Simulation summary

Within HSE06+D3, C6H4N2O (P21/c) (at 0.5 GPa) (remark: doubtful) is found to have a me* of 4.00 m₀.

Ag2ZnSiSSe3 (Cm) (-2.4% biaxial strain in the (001) plane) was studied in GGA-PBEsol, where its cell volume per atom equals 22.4 A^3/atom.

NbSi (Cmmm) was studied in GGA-PBEsol, where its bulk modulus B0 equals 178 GPa.

Within PBEsol+DMFT, sulvanite Cu3VS4 (P-43m) is found to have a calculated energy gap of 1.25 eV. Experiment gives Cu3VS4 (P-43m) an optical gap of 1.3 eV (at an unstated temperature, by infrared absorption).